- Cu15AgAl4 (P4/mmm): r2SCAN magnetic moment 0.00 μB/atom
- orthorhombic molybdenum manganese boride MoMn2B4(110) slab (Immm): r2SCAN surface energy 2.15 J/m2
- tetragonal La3GaSeBr2 (P4/mmm): r2SCAN+rVV10 calculated band gap 0.00 eV
- MgZnO2 (R-3m): HSE06 calculated least direct gap 4.91 eV [measured: MgZnO2 (alloy, P63mc): band gap 4.5 eV (film)]
- monoclinic titanium carbide Ti6C5(131) slab (C2/m): r2SCAN work function 3.95 eV
- tetragonal manganese palladium arsenide MnPd7As2(114) slab (I4/mmm): r2SCAN surface energy 1.26 J/m2
- tetragonal Cu2GaBSe4 (I-4): r2SCAN formation energy -0.37 eV/atom
- In2SbP (P-4m2): r2SCAN+rVV10 calculated band gap 0.10 eV